Calculated properties

* strontium nitride hydride [R$\bar{3}$m], +1.2% uniaxial strain along [11-20]: SevenNet-0+D3(BJ) (machine-learned potential) volume 19.2 Å³/atom
* rock-salt boron phosphide: WC volume 9.9 Å³/atom; vs observed: BP (F-43m): volume = 11.77 Å³/atom (diffraction)
* C1 Mo2 N2 Ti1 [P$\bar{6}$m2]: r2SCAN volume 10.0 Å³/atom
* ζ′-Au$_5$Sn: PBEsol volume 17.9 Å³/atom; vs observed: volume = 17.88 Å³/atom (diffraction)